LiBSe2 [P3m1] (+3% biaxial strain in the (0001) plane) was studied in LDA (remark: without LO-TO splitting), where its maximum zone-center phonon frequency (no LO-TO splitting) equals 766 cm⁻¹. Within PBEsol, orthorhombic GeSi2 [Imm2, #44] (remark: without LO-TO splitting) is found to have a maximum zone-center phonon frequency (no LO-TO splitting) of 479 cm⁻¹. monoclinic sodium hydrosulfide [P21/m, #11] was studied in PET-MAD-S 1.6+D3(BJ) (machine-learned potential) (remark: without LO-TO splitting), where its maximum zone-center phonon frequency (no LO-TO splitting) equals 2620 cm⁻¹. Within EAM (force field), NiAgCuAl [F-43m] (remark: without LO-TO splitting) is found to have a maximum zone-center phonon frequency (no LO-TO splitting) of 243 cm⁻¹. Within SevenNet-0 (machine-learned potential), tetragonal Ba2SnZrO6 [P4/mmm, #123] (remark: without LO-TO splitting) is found to have a maximum zone-center phonon frequency (no LO-TO splitting) of 669 cm⁻¹. Within SevenNet-l3i5 (machine-learned potential), C15 CaPd2 [Fd-3m, #227] (at 3 GPa) (remark: without LO-TO splitting) is found to have a maximum zone-center phonon frequency (no LO-TO splitting) of 250 cm⁻¹. Within LDA, ZnCd3Te4 [P-43m] (-1.2% uniaxial strain along [110]) (remark: without LO-TO splitting) is found to have a maximum zone-center phonon frequency (no LO-TO splitting) of 176 cm⁻¹. Measurements on unstrained Ga (Cmce) find a highest zone-centre phonon of 246 cm⁻¹ (Raman scattering). Within PET-OMAD-S (machine-learned potential), gallium-I (-4.5% biaxial strain in the (001) plane) (remark: without LO-TO splitting) is found to have a maximum zone-center phonon frequency (no LO-TO splitting) of 253 cm⁻¹. orthorhombic tin monoxide [Pmn21, #31] was studied in PET-OMat-S+D3(BJ) (machine-learned potential) (remark: without LO-TO splitting), where its maximum zone-center phonon frequency (no LO-TO splitting) equals 465 cm⁻¹. Within RPBE, trigonal ordered In0.5Al0.5P0.5As0.5 [P3m1, #156] (+1% biaxial strain in the (0001) plane) (remark: without LO-TO splitting) is found to have a maximum zone-center phonon frequency (no LO-TO splitting) of 388 cm⁻¹. SrAgSeCl [P4/nmm] was studied in PET-MAD-S 1.6 (machine-learned potential) (remark: without LO-TO splitting), where its maximum zone-center phonon frequency (no LO-TO splitting) equals 255 cm⁻¹. tetragonal RuAl2 [I4/mmm, #139] (at 20 GPa) was studied in PET-OMat-S (machine-learned potential) (remark: without LO-TO splitting), where its maximum zone-center phonon frequency (no LO-TO splitting) equals 491 cm⁻¹. Within PBE, orthorhombic ordered CdS0.75Se0.25 [Pmm2, #25] (remark: without LO-TO splitting) is found to have a maximum zone-center phonon frequency (no LO-TO splitting) of 272 cm⁻¹. tetragonal SrPd2Ga2 [I4/mmm, #139] was studied in MACE-MPA-0 (machine-learned potential) (remark: without LO-TO splitting), where its maximum zone-center phonon frequency (no LO-TO splitting) equals 172 cm⁻¹. cubic ordered Sc0.25Al0.75N [Pm-3m, #221] (at 4 GPa) was studied in PBE (remark: without LO-TO splitting), where its maximum zone-center phonon frequency (no LO-TO splitting) equals 704 cm⁻¹. Within PET-OMat-S (machine-learned potential), trigonal Ga3Al3As5Bi [P3m1, #156] (remark: without LO-TO splitting) is found to have a maximum zone-center phonon frequency (no LO-TO splitting) of 361 cm⁻¹. Li2ZrWO6 [R3] was studied in PET-OMat-S+D3(BJ) (machine-learned potential) (remark: without LO-TO splitting), where its maximum zone-center phonon frequency (no LO-TO splitting) equals 865 cm⁻¹. tetragonal Al3AsSb2 [P-4m2, #115] was studied in PBE (remark: without LO-TO splitting), where its maximum zone-center phonon frequency (no LO-TO splitting) equals 342 cm⁻¹. Within PBEsol, a free-standing 2D crystal of SnSSe (-1.2% biaxial strain in its plane) (remark: without LO-TO splitting) is found to have a maximum zone-center phonon frequency (no LO-TO splitting) of 334 cm⁻¹. orthorhombic NbWMo2S8 [Imm2, #44] was studied in GFN1-xTB (tight binding) (remark: doubtful: it relaxed to a cell whose proportions differ from the given one's by over 8%; without LO-TO splitting), where its maximum zone-center phonon frequency (no LO-TO splitting) equals 407 cm⁻¹. Within PET-OMat-S (machine-learned potential), WNi [P4/mmm] (-2.4% biaxial strain in the (001) plane) (remark: without LO-TO splitting) is found to have a maximum zone-center phonon frequency (no LO-TO splitting) of 226 cm⁻¹. When InS (Pnnm) is measured, the highest zone-centre phonon is 317.6 cm⁻¹ (single crystal, 300 K, Raman scattering). Within vdW-DF-cx, hexagonal indium monosulfide [P63/mmc, #194] (remark: without LO-TO splitting) is found to have a maximum zone-center phonon frequency (no LO-TO splitting) of 294 cm⁻¹. Within PET-OMAD-S (machine-learned potential), trigonal Ga2InSbAs2 [P3m1, #156] (remark: without LO-TO splitting) is found to have a maximum zone-center phonon frequency (no LO-TO splitting) of 241 cm⁻¹. Within PET-OMat-S (machine-learned potential), orthorhombic CoAgGe2 [Pmn21, #31] (remark: without LO-TO splitting) is found to have a maximum zone-center phonon frequency (no LO-TO splitting) of 295 cm⁻¹. Within PBEsol, a free-standing 2D crystal of NbSSe (+3% biaxial strain in its plane) (remark: without LO-TO splitting) is found to have a maximum zone-center phonon frequency (no LO-TO splitting) of 348 cm⁻¹. GeWO5 [I4mm] was studied in MACE-MPA-0 (machine-learned potential) (remark: without LO-TO splitting), where its maximum zone-center phonon frequency (no LO-TO splitting) equals 952 cm⁻¹. Within PET-OMat-S (machine-learned potential), hexagonal HfV [P-6m2, #187] (remark: without LO-TO splitting) is found to have a maximum zone-center phonon frequency (no LO-TO splitting) of 227 cm⁻¹. LaPtSb [P-6m2] was studied in PET-MAD-S 1.6 (machine-learned potential) (remark: without LO-TO splitting), where its maximum zone-center phonon frequency (no LO-TO splitting) equals 184 cm⁻¹. Within PBE+D3(BJ), hexagonal ReSTe [P-6m2, #187] (remark: without LO-TO splitting) is found to have a maximum zone-center phonon frequency (no LO-TO splitting) of 368 cm⁻¹. Within PET-MAD-S 1.6 (machine-learned potential), Rb2Na2Se3S3 [Cm] (remark: without LO-TO splitting) is found to have a maximum zone-center phonon frequency (no LO-TO splitting) of 430 cm⁻¹. Cs2LiLuCl6 [R-3m] was studied in SevenNet-l3i5 (machine-learned potential) (remark: without LO-TO splitting), where its maximum zone-center phonon frequency (no LO-TO splitting) equals 296 cm⁻¹. Within r²SCAN, Cd4S3Te [P3m1] (-1.2% biaxial strain in the (0001) plane) (remark: without LO-TO splitting) is found to have a maximum zone-center phonon frequency (no LO-TO splitting) of 295 cm⁻¹.